AgCdPO4 in I-4 by GW (G₀W₀@r2SCAN) -> calculated VBM–CBM gap 3.76 eV
BaSr2S3 in P-3m1 by GLLB-SC -> calculated VBM–CBM gap 4.69 eV
Ti4SbN2S in P-6m2, in the Ti4AsN2S lattice by HSE12s -> calculated VBM–CBM gap 0.00 eV
WCu2Ni in Pmmm by HSEsol+SOC -> calculated VBM–CBM gap 0.00 eV
SrAg5 in P6/mmm, biaxially strained by -3% in the (11-20) plane by DFT-PBEsol -> calculated VBM–CBM gap 0.00 eV
Mg3BN3 in P4/mmm, shear strain of +1.2% between the [110] and [001] directions by DFT-HSE06 -> calculated VBM–CBM gap 1.26 eV
FrKBr2 in R-3m by DD-RSH-CAM+SOC -> calculated VBM–CBM gap 6.93 eV
ordered NbAs0.25P0.75 in Pmm2, -4.5% (001) biaxial strain, out-of-plane dimension fixed by DFT-HSE06 -> calculated VBM–CBM gap 0.00 eV
ordered Al0.5Ga1.5O3 in Pc by DFT-r2SCAN -> calculated VBM–CBM gap 3.79 eV [measured: Al0.5Ga1.5O3 (alloy, monoclinic beta, C2/m): band gap 5.15 eV (film, XPS energy loss onset)]
YP5 in P2_1/m by DFT-PBEsol -> calculated VBM–CBM gap 0.00 eV
Ni6InSn in P-6m2 by DFT-HSE06 -> calculated VBM–CBM gap 0.00 eV
Na2LiAu3C6 in R32 by DFT-HSE06 -> calculated VBM–CBM gap 2.81 eV
ordered K0.8Li0.2I in R-3m by DFT-HSE06 -> calculated VBM–CBM gap 4.80 eV
MgZn2O3 in P6_3mc by DFT-HSE06 -> calculated VBM–CBM gap 3.14 eV [measured: MgZn2O3 (alloy, P63mc): band gap 3.99 eV (film, optical transmission)]
Cs2Rb2AuBr3 in Cmmm by DFT-HSE06 -> calculated VBM–CBM gap 3.95 eV
Pb4SnS5 in C2/m by DFT-HSE06 -> calculated VBM–CBM gap 0.58 eV [measured: Pb0.8Sn0.2S (alloy, Pnma): band gap 1.22 eV (295 K, diffuse reflectance)]